Ba3SSe2 (space group P-3m1); PBEsol0; calculated minimum direct band gap: 3.674 eV
monoclinic C₂₂H₁₂S₂ (space group No. 4), at 2 GPa; SCC-DFTB+LJ (tight binding); calculated minimum direct band gap: 1.750 eV
orthorhombic C₈H₁₀ (space group No. 61), -4.5% biaxial strain in the (100) plane, other dimensions held; HSEsol; calculated minimum direct band gap: 6.911 eV
tetragonal NaLiRaSnSe₄ (space group No. 82), -0.8% biaxial strain in the (001) plane; DD-r2SCANH; calculated minimum direct band gap: 3.541 eV; median photon energy hν for optical transitions: 7.035 eV
trigonal YCuP₂Se₆ (space group No. 163); HSE06+D3(BJ); calculated minimum direct band gap: 1.950 eV
matlockite-type BaFCl (space group No. 129), on the lattice of BaFBr; HSE06; calculated minimum direct band gap: 6.902 eV
tetragonal STO (space group No. 99); HSE06; calculated minimum direct band gap: 3.690 eV; vs measured: SrTiO3 (perovskite, Pm-3m): smallest direct gap = 3.75 eV (ellipsometry)
hexagonal BaHTeI (space group No. 186); MS-B86bl; calculated minimum direct band gap: 3.241 eV
wurtz-stannite AgCd₂GaS₄; PBEsol+D3(BJ); calculated minimum direct band gap: 0.989 eV; vs measured: optical gap = 2.15 eV (orthorhombic, 300 K)
α-selenium dioxide, at 4.5 GPa; DD-RSH-CAM; calculated minimum direct band gap: 6.316 eV; median photon energy hν for optical transitions: 9.945 eV
β-lead(II) oxide, at 3 GPa; HSE06; calculated minimum direct band gap: 2.949 eV; vs measured: PbO (P4/nmm) at ambient pressure: smallest direct gap = 2.84 eV (300 K, optical absorption)
monoclinic In₈P₃Sb₅ (space group No. 8), Cm order with 54% unlike pairs; r2SCAN (remark: doubtful: the gap is so narrow that the bands may be crossed or inverted); calculated minimum direct band gap: 0.018 eV
orthorhombic Zr₂I₅Br (space group No. 38); B3LYP; calculated minimum direct band gap: 1.196 eV
monoclinic Al₂GaSe₃ (space group No. 12), on the lattice of Al2GaS3; HSE06+D3; calculated minimum direct band gap: 2.625 eV
monoclinic YCuSnS₃ (space group No. 11); WC; calculated minimum direct band gap: 1.493 eV
rhombohedral In₇Te₁₀ (space group No. 155); r2SCANh; calculated minimum direct band gap: 1.895 eV
Pb4Sn2S3Se3 (space group Cm); evGW@r2SCAN (remark: doubtful); calculated minimum direct band gap: 0.152 eV
monoclinic benzene (C₆H₆), +1.5% biaxial strain in the (001) plane; r2SCAN+D3(BJ)-ATM; calculated minimum direct band gap: 4.617 eV
rhombohedral In₃VO₇ (space group No. 160); LDA; calculated minimum direct band gap: 2.509 eV
SrZrBiSbO8 (space group Cm); DD-RSH-CAM; calculated minimum direct band gap: 3.253 eV
cubic Ca₃GeO₅ (space group No. 215), -0.5% biaxial strain in the (001) plane; HSE06; calculated minimum direct band gap: 4.163 eV; E(ε) − E(0): 0.252 meV/atom; ⟨σ∥⟩ (tension positive): -0.457 GPa
Be4MgTe5 (space group I-4m2), on the lattice of Be4CdTe5; HSE06; calculated minimum direct band gap: 2.818 eV; orientationally averaged effective hole mass (harmonic average): 0.377 m_0; median photon energy hν for optical transitions: 5.943 eV
orthorhombic Pb₂Al₂O₅ (space group No. 71); r2SCAN; calculated minimum direct band gap: 2.502 eV
cubic tin diselenide (space group No. 205); HSE06 (remark: doubtful); calculated minimum direct band gap: 0.436 eV; vs measured: SnSe2 (CdI2 type, P-3m1): smallest direct gap = 1.97 eV (single crystal, 77 K, allowed direct transitions, optical absorption edge)
monoclinic C₁₀H₈Br₂Fe (space group No. 4); SCAN+rVV10; calculated minimum direct band gap: 3.163 eV
rhombohedral Sc₃GaAl₃N₇ (space group No. 160), +2% uniaxial strain along [1-100], other dimensions held; HSE06; calculated minimum direct band gap: 3.107 eV
trigonal Cd₃Be₅S₄Se₄ (space group No. 156); PBEsol; calculated minimum direct band gap: 0.727 eV
monoclinic Ge₂H₂Cl₄ (space group No. 14); PBEsol+D3(BJ); calculated minimum direct band gap: 4.040 eV
cubic Ba₂BiTaO₆ (space group No. 225), at 10 GPa; revTPSS; calculated minimum direct band gap: 2.320 eV; vs measured: Ba2BiTaO6 (R-3): band gap = 3.2 eV (film, 40 nm, optical absorption)
monoclinic K₄Ag₃AuZr₂S₈ (space group No. 5), +1.6% uniaxial strain along [001], other dimensions held; HSE06; calculated minimum direct band gap: 2.587 eV
trigonal GaBN₂ (space group No. 156), +2% biaxial strain in the (0001) plane; QSGW; calculated minimum direct band gap: 5.543 eV
scheelite-type CaMoO4 (space group I41/a), at 4 GPa; HSE06; calculated minimum direct band gap: 5.019 eV; vs measured: CaMoO4 (I41/a) at ambient pressure: band gap = 4.76 eV (single crystal, optical absorption edge)